Simulation summary

C8H8N4O2 (space group P2_1/c), at a pressure of 0.5 GPa
functional: HSE06+D3
average volume per atom: 8.6 A^3/atom
lab value: C8H8N4O2 (P21/c) at ambient pressure: volume = 8.95 Å³/atom (100 K, diffraction)

Ni3In (space group P63/mmc), -2.4% uniaxial strain along [0001]
functional: HSEsol
calculated energy band gap: 0.00 eV
lab value: unstrained Ni3In (P63/mmc): band gap = 0 eV (a metal, no gap)

AlSc2CSn (space group P4/mmm)
functional: PET-OMAD-S (machine-learned potential)
lowest ω_opt(Γ) (< 0 if imaginary): 117.0 cm⁻¹

PtAgRbF6 (space group P312)
functional: PBEsol
remark: without LO-TO splitting
ω_max(Γ): 567 cm⁻¹

CCl3F3Si (space group C2/m), at 1.5 GPa
functional: r2SCAN+rVV10
calculated energy band gap: 6.65 eV

SnSrBaS4 (space group I4mm)
functional: PBEsol
formation energy from the elements: -1.33 eV/atom

ordered Si0.5Sn0.5 (space group F-43m)
functional: B3LYP
remark: doubtful: the result may have an error that comes from the set-up or the analysis
median optical excitation energy: 4.008 eV

WTiTe4 (space group Cmm2)
functional: rev-vdW-DF2
average volume per atom: 26.3 A^3/atom